PbPrCl5 [P-6m2, no. 187] by r²SCAN+rVV10 => wavenumber of the softest optical phonon -10 cm^-1
LiV3Au2H4 [P4/mmm, no. 123], no spin by DFT-r2SCAN => E_f -0.2 eV per atom
KW4O8 [I4/m, no. 87] by DFT-r2SCAN => mass per unit volume 10.21 g cm⁻³, E_coh 6.26 eV per atom, density of states at the Fermi level 0.24 per eV per atom
Cs2Ti2O5 [R-3m] by DFT-HSE06 => calculated direct band gap 4.78 eV
calcite-type BaCO3 by r²SCAN+rVV10 => mass per unit volume 3.90 g cm⁻³, energy relative to competing phases 88 meV atom⁻¹, E_coh 6.10 eV per atom; vs experiment: BaCO3 (witherite, Pnma): density 4.29 g/cm³
Zn2Pt3O8 [C2/m, no. 12], temperature: 300 by Boltzmann equation in PET-MAD, on a structure that the potential relaxed and DFT didn't => ratio of coherences' conductivity κC to total lattice thermal conductivity at 300 K (Boltzmann equation, machine-learned force field) 1 %, MLIP-BTE ratio of four-phonon to total scattering for heat-conducting modes at T = 300 K 6 %, phonon mean free path at 50% cumulative lattice thermal conductivity at 300 K (BTE, machine-learning potential) 196.6 nm
SbOCl [Pnma, no. 62] by DFT-r2SCAN => net magnetic moment μ 0.0 μB/atom
Na3ZrSbO6 [R-3c, no. 167] by DFT-r2SCAN => volume per atom 13 Å³/atom
TlICl [I4/mmm] by DFT-HSE06 => calculated direct band gap 2.59 eV
rock salt ZnO, temperature: 300, bands: hse06, carriers: electrons, doping: 19 by phonons at Γ and the response to a field (r²SCAN) => static permittivity entered in the AMSET transport calculation 24.4, effective polar optical phonon energy 67 meV
LiUSiO5 [Cc, no. 9] by PBEsol+U => high-frequency dielectric constant 3.55, lowest optical phonon frequency at Γ 80 cm^-1, highest zone-centre vibrational frequency including the LO shift 1022 cm^-1
Ta2Ni2Ru [I4/mmm, no. 139] by r²SCAN, from the Fermi surface => ⟨ωp⟩ 2.98 eV
K5(NO2)(OH)4 [P1] by HSE06+D3 => calculated direct band gap 4.34 eV, mass per unit volume 2.17 g cm⁻³, energy relative to competing phases 38 meV atom⁻¹
CsBO(OH)2 [P4bm, no. 100] by DFT-r2SCAN => calculated energy gap 5.5 eV
Hg2Nb2O6Se [C2, no. 5] by HSE06, on the structure from r²SCAN => high-frequency dielectric constant (HSE06) 5.82
Bi4Ti3O12 [R3, no. 146] by DFT-r2SCAN => volume per atom 13 Å³/atom; vs experiment: Bi4Ti3O12 (Fmmm): volume 12.97 Å³/atom (diffraction)
Ca2AuAs [Fm-3m, no. 225] by DFT-r2SCAN (remark: without LO-TO splitting) => highest Γ-point phonon frequency 192 cm^-1
KB5C [Pmc2_1, no. 26] by DFT-r2SCAN => volume per atom 10 Å³/atom
YB2C2 [Pmmm, no. 47] by DFT-r2SCAN => E_f -0.4 eV per atom
Mg2Hg [P4/nmm] by DFT-r2SCAN => spectral width of the hyperbolic region 0.00 eV, C* 4, L* colour parameter 92, a* (redness/greenness) -2, colour coordinate b* 4, lowest plasma energy Ep over electric-field directions 7.01 eV
HfNI [Pmmn, no. 59], orbitals: Hf I N by r²SCAN+D4 => calculated energy gap of a single layer in vacuum 2.15 eV
ErAuPb [F-43m] by PBEsol, harmonic => highest phonon frequency calculated with PBEsol 139 cm^-1, most negative phonon frequency (PBEsol, 0 if no imaginary modes) 0 cm^-1, lowest Γ-point optical phonon frequency (PBEsol, negative if imaginary) 111 cm^-1, phonon band centre of the Au sublattice (DFT-PBEsol) 95 cm^-1, one-dimensional root mean square displacement of gold atoms at 298 K (PBEsol) 0.088 Å, one-dimensional root mean square displacement of gold atoms at 0 K (PBEsol) 0.033 Å
Ge2As2Te5 [P-3m1] by r²SCAN+D4 => volume per atom 27 Å³/atom
Y4Ni2Zn3 [P2/m, no. 10] by DFT-r2SCAN => net magnetic moment μ 0.0 μB/atom